{"formula": "Pb2TiRuO6", "sg": "I4/m", "xc": "GGA-PBE", "D_calc [g/cc]": 8.767, "nearest-neighbor distance averaged over all atoms [Å]": 2.127, "unit-cell parameter a [Å]": 5.604, "lattice parameter c [Å]": 7.953, "avg. NN distance at the Pb site (12 neighbors) [Å]": 2.807}
{"formula": "MgZn4O5", "sg": "R3m", "xc": "GGA-PBE", "D_calc [g/cc]": 4.919, "nearest-neighbor distance averaged over all atoms [Å]": 1.999, "unit-cell parameter a [Å]": 3.272, "lattice parameter c [Å]": 39.96, "avg. NN distance at the Mg site (4 neighbors) [Å]": 1.988}
{"formula": "CaSrCrBiSe6", "sg": "F-43m", "xc": "GGA-PBE", "D_calc [g/cc]": 5.029, "nearest-neighbor distance averaged over all atoms [Å]": 2.729, "unit-cell parameter a [Å]": 10.44, "avg. NN distance at the Ca site (12 neighbors) [Å]": 3.696}
{"formula": "CO2", "sg": "P3_121", "xc": "GGA-PBEsol", "D_calc [g/cc]": 3.397, "nearest-neighbor distance averaged over all atoms [Å]": 1.394, "unit-cell parameter a [Å]": 4.028, "lattice parameter c [Å]": 4.593, "avg. NN distance at the C site (4 neighbors) [Å]": 1.396, "measured": "CO2 (dry ice, Pa-3): density 1.563 g/cm³"}
{"formula": "cubic double perovskite ScBa2TaO6", "case": "ordered P4/mmm structure with 100% unlike-atom pairs", "xc": "GGA-PBEsol", "D_calc [g/cc]": 7.189, "nearest-neighbor distance averaged over all atoms [Å]": 2.187, "unit-cell parameter a [Å]": 8.199, "measured": "ScBa2TaO6 (Fm-3m): a = 8.226 Å (powder, synchrotron X-ray diffraction)"}
{"formula": "BaSrHf2O6", "sg": "P4/mmm", "case": "P4/mmm order with 33% unlike pairs", "xc": "GGA-PBE", "D_calc [g/cc]": 7.710, "nearest-neighbor distance averaged over all atoms [Å]": 2.253}
{"formula": "InB2N2P", "sg": "P3m1", "xc": "r²SCAN", "D_calc [g/cc]": 4.864, "nearest-neighbor distance averaged over all atoms [Å]": 1.669, "unit-cell parameter a [Å]": 3.143, "lattice parameter c [Å]": 7.801, "avg. NN distance at the In site (3 neighbors) [Å]": 2.082}
{"formula": "L12 AuCu3", "sg": "Pm-3m", "xc": "GGA-PBEsol", "remark": "doubtful", "D_calc [g/cc]": 12.54}
{"formula": "ScBN2", "sg": "P3m1", "xc": "rev-vdW-DF2", "D_calc [g/cc]": 3.757, "nearest-neighbor distance averaged over all atoms [Å]": 1.819, "unit-cell parameter a [Å]": 2.936, "lattice parameter c [Å]": 9.918, "mean distance between the Sc site and its first-shell neighbors [Å]": 1.995}
{"formula": "WMoO6", "sg": "P4/mmm", "case": "ordered P4/mmm structure with 67% unlike-atom pairs", "xc": "GGA-PBEsol", "D_calc [g/cc]": 5.696, "nearest-neighbor distance averaged over all atoms [Å]": 1.895}
{"formula": "PbSi2", "sg": "P3m1", "xc": "GGA-PBE", "D_calc [g/cc]": 5.394, "nearest-neighbor distance averaged over all atoms [Å]": 2.530, "unit-cell parameter a [Å]": 4.230, "lattice parameter c [Å]": 10.46, "avg. NN distance at the Pb site (4 neighbors) [Å]": 2.659}
{"formula": "LiBeAs", "sg": "P4/nmm", "xc": "GGA-PBE", "D_calc [g/cc]": 3.446, "nearest-neighbor distance averaged over all atoms [Å]": 2.449, "unit-cell parameter a [Å]": 3.752, "lattice parameter c [Å]": 6.220, "avg. NN distance at the Be site (12 neighbors) [Å]": 2.616, "measured": "density 3.41 g/cm³ (ZrSiS type, single crystal), a = 3.749, c = 6.219 Å (ZrSiS type, single crystal, X-ray diffraction)"}
{"formula": "AlB5Sb6", "sg": "P-6m2", "xc": "PBE+D3(BJ)", "D_calc [g/cc]": 5.335, "nearest-neighbor distance averaged over all atoms [Å]": 2.305, "unit-cell parameter a [Å]": 3.911, "lattice parameter c [Å]": 19.07, "avg. NN distance at the Sb site (3 neighbors) [Å]": 2.305}
{"formula": "W3VSe4Te4", "sg": "P3m1", "xc": "rev-vdW-DF2", "D_calc [g/cc]": 8.651, "nearest-neighbor distance averaged over all atoms [Å]": 2.615, "unit-cell parameter a [Å]": 3.423, "lattice parameter c [Å]": 27.03, "avg. NN distance at the V site (6 neighbors) [Å]": 2.592}
{"formula": "GeSc2Se2Te2", "sg": "Pmm2", "xc": "GGA-PBE", "D_calc [g/cc]": 5.095, "nearest-neighbor distance averaged over all atoms [Å]": 2.756, "unit-cell parameter a [Å]": 5.666, "cell length b [Å]": 5.740, "lattice parameter c [Å]": 11.54, "mean distance between the Sc site and its first-shell neighbors [Å]": 2.834}
{"formula": "CaCu5", "sg": "P6/mmm", "xc": "GGA-PBEsol", "D_calc [g/cc]": 6.812, "nearest-neighbor distance averaged over all atoms [Å]": 2.543, "unit-cell parameter a [Å]": 5.010, "lattice parameter c [Å]": 4.012, "mean distance between the Cu site and its first-shell neighbors [Å]": 2.484, "measured": "a = 5.092, c = 4.086 Å (D2d)"}
{"formula": "CuSn4As3", "sg": "P-6m2", "xc": "GGA-PBEsol", "D_calc [g/cc]": 6.983, "nearest-neighbor distance averaged over all atoms [Å]": 2.696, "unit-cell parameter a [Å]": 4.961, "lattice parameter c [Å]": 8.514, "mean distance between the Sn site and its first-shell neighbors [Å]": 3.073}
{"formula": "HfSnGeSiSe8", "sg": "P2", "xc": "GGA-PBEsol", "D_calc [g/cc]": 6.195, "nearest-neighbor distance averaged over all atoms [Å]": 2.430, "unit-cell parameter a [Å]": 6.098, "cell length b [Å]": 14.70, "lattice parameter c [Å]": 6.157, "lattice angle β of the conventional cell [deg]": 91.12}
{"formula": "zinc blende CuBr", "case": "(001) biaxial strain, ε = +3%", "xc": "GGA-PBEsol", "D_calc [g/cc]": 5.401, "nearest-neighbor distance averaged over all atoms [Å]": 2.432, "shortest Br nearest-neighbour distance [Å]": 2.432, "longest center-to-vertex distance in the Br coordination polyhedron [Å]": 2.432, "out-of-plane strain normal to (001) [%]": -4.753, "measured": "unstrained CuBr (γ, F-43m): density 5.132 g/cm³ (289 K, pycnometry)"}
{"formula": "RbVO2", "sg": "P4/mmm", "xc": "GGA-PBEsol", "D_calc [g/cc]": 4.875, "nearest-neighbor distance averaged over all atoms [Å]": 2.410, "unit-cell parameter a [Å]": 3.450, "lattice parameter c [Å]": 4.819, "avg. NN distance at the Rb site (6 neighbors) [Å]": 2.430}
{"formula": "ZrSSe", "sg": "P2_1/m", "xc": "PBE+D3(BJ)", "D_calc [g/cc]": 4.835, "nearest-neighbor distance averaged over all atoms [Å]": 2.590, "unit-cell parameter a [Å]": 8.666, "cell length b [Å]": 3.686, "lattice parameter c [Å]": 8.725, "lattice angle β of the conventional cell [deg]": 94.45}
{"formula": "beta-MgCl2", "xc": "PBE+D3(BJ)", "D_calc [g/cc]": 2.388, "nearest-neighbor distance averaged over all atoms [Å]": 2.500, "unit-cell parameter a [Å]": 3.616, "lattice parameter c [Å]": 5.848, "minimum nearest-neighbour distance for Mg [Å]": 2.500, "measured": "a = 3.641, c = 5.927 Å (diffraction); MgCl2 (R-3m): density 2.33 g/cm³ (given as specific gravity)"}
{"formula": "Sn3GeO8", "sg": "Pmm2", "xc": "GGA-PBE", "D_calc [g/cc]": 6.464, "nearest-neighbor distance averaged over all atoms [Å]": 2.004, "unit-cell parameter a [Å]": 6.717, "cell length b [Å]": 6.733, "lattice parameter c [Å]": 6.325}
{"formula": "WReS4", "sg": "P-6m2", "xc": "PBE+D3(BJ)", "D_calc [g/cc]": 8.055, "nearest-neighbor distance averaged over all atoms [Å]": 2.401, "unit-cell parameter a [Å]": 3.147, "lattice parameter c [Å]": 11.98, "avg. NN distance at the Re site (6 neighbors) [Å]": 2.395}